rhombohedral PbSc2TiO6 (R32), at 9 GPa by DFT (r2SCAN) → atomic volume 12 A^3/atom
In3Ga2AlN6 (Cm), +3.6% shear strain between [001] and [010] by DFT-PBE → average nearest-neighbor distance 2.011 Å, shortest Al–neighbor distance in the first coordination shell 1.920 Å, maximum distance from Al to its first-shell neighbors 1.990 Å
Sb2SeTe2, nanosheet, -0.8% biaxial strain in its plane by DFT (LDA) (remark: doubtful) → E_vac − E_CBM 4.2 eV
Pt2AuAg (C2/m), +3.38% shear strain between [100] and [010] by DFT-PBEsol → D(E) averaged from about 0.2 eV below to about 0.2 eV above EF 0.492 states/eV per atom, E_strained − E_unstrained 1.807 meV/atom, shear stress σs 1.114 GPa
paraelectric LiNbO3 (R-3c), at 4 GPa by DFT-PBEsol → me* 0.59 m0
tetragonal Mg3F2Br4 (I4/mmm), +1.2% biaxial strain in the (001) plane by DFT-PBEsol → out-of-plane strain normal to (001) -0.182 %
orthorhombic TiCrB3 (Cmcm), on the lattice of TiMoB3 by DFT-PBEsol → D(E) averaged from about 0.2 eV below to about 0.2 eV above EF 0.457 states/eV per atom, near-EF spin polarization 40.99 %, largest atomic spin magnetic moment 1.278 μB
tetragonal B2S2Te (I41md) by PET-MAD-S 1.6 (machine-learned potential) (remark: without LO-TO splitting) → top zone-centre optical mode 751 cm⁻¹
Mg3ZnO4 (Pm-3m) by rigid-ion Morse (force field) → bulk modulus B 173 GPa
orthorhombic ordered Hf0.5Ti0.5Si2 (F222) by DFT-PBEsol (remark: doubtful: it includes the strain energy of another functional's geometry) → formation energy from the elements -0.6 eV/atom
monoclinic TiRuO4 (P21/c), at 10 GPa by DFT-PBEsol → D(E) averaged from about 0.4 eV below to about 0.4 eV above EF 0.632 states/eV per atom, near-EF spin polarization -11.15 %, largest atomic spin magnetic moment 0.281 μB
ordered W0.5Mo0.5O3, nanosheet by DFT-PBE (remark: doubtful) → E_vac − E_CBM 8.6 eV
orthorhombic W3Ag2 (Fmmm), +1.2% biaxial strain in the (100) plane by EAM (force field) → atomic volume 17 A^3/atom
cubic NiO (Fm-3m) by DFT-PBE (remark: not the ground state; doubtful) → atomic volume 9 A^3/atom; vs lab value: volume 9.12 Å³/atom (diffraction)
24R-SiC by DFT (LDA) → atomic volume 10 A^3/atom; vs lab value: volume 10.37 Å³/atom (24-layer polytype, diffraction)
tetragonal Cr3Ni9Al4 (P4/mmm) by DFT-PBE → atomic volume 12 A^3/atom
cubic Ca2AuN (Fm-3m) by WC (remark: doubtful: the gap is so narrow that the bands may be inverted) → hole eff. mass (directional harmonic avg.) 0.235 m0
orthorhombic Ba3ZrTi2O9 (Pmm2) by DFT-PBEsol → me* 0.71 m0
InTe (Fm-3m), at 3 GPa by PBE+D3(BJ) (remark: without LO-TO splitting) → top zone-centre optical mode 107 cm⁻¹
tetragonal Al2MnCo (P4/mmm) by DFT-PBEsol → net spin moment 0.5 μ_B/atom
rhombohedral NaCu3O2 (R-3m), on the lattice of InCu3O2 by DFT-PBEsol (remark: doubtful) → average distance from the Na site to its 2 nearest neighbors 2.443 Å
hexagonal NbMo3S8 (P-6m2) by PBE+D3(BJ) → formation energy from the elements -1.0 eV/atom
ErZnPb (F-43m) by SevenNet-l3i5 (machine-learned potential) (remark: not the ground state) → Hill-averaged shear modulus GH 18.24 GPa, aggregate Young's modulus Y (VRH) 50.07 GPa, elastic tensor component C11 106.4 GPa, elastic tensor component C12 44.69 GPa, elastic tensor component C44 12.65 GPa
CsKSn2Cl6 (P4/mmm) by DFT-PBEsol → theoretical lowest direct bandgap 0.530 eV
akimotoite (MgSiO3) (R-3), at 2.5 GPa by DFT (r2SCAN) (remark: doubtful) → hole eff. mass (directional harmonic avg.) 2.355 m0
M'-LuTaO4 by DFT-PBEsol → atomic volume 12 A^3/atom; vs lab value: volume 11.92 Å³/atom (diffraction)
monoclinic SnHfSiO6 (P2), at 3 GPa by DFT-PBEsol → theoretical Eg 3.6 eV
MgZnSe2 (P63mc), +1.2% biaxial strain in the (0001) plane by DFT-PBE → E_strained − E_unstrained 1.987 meV/atom, mean in-plane normal stress in the tension-positive convention 1.078 GPa
tetragonal WVO4 (I-4m2) by PW91 (remark: doubtful: it includes the strain energy of another functional's geometry) → formation energy from the elements -2.1 eV/atom
rhombohedral ordered Mg0.2Hg0.2Zn0.6S (R3m) by PW91 → ΘD (elastic) 270.3 K
Sr2RuNbO6 (C2/m), +2% uniaxial strain along [010] by SevenNet-0 (machine-learned potential) → atomic volume 13 A^3/atom
Sr2TaSnO6 (P4/mmm) by MACE-MPA-0 (machine-learned potential) → Hill-averaged shear modulus GH 68.97 GPa, aggregate Young's modulus Y (VRH) 165.8 GPa, elastic tensor component C11 235.5 GPa, elastic tensor component C12 40.11 GPa, elastic tensor component C13 28.33 GPa, elastic tensor component C33 179.5 GPa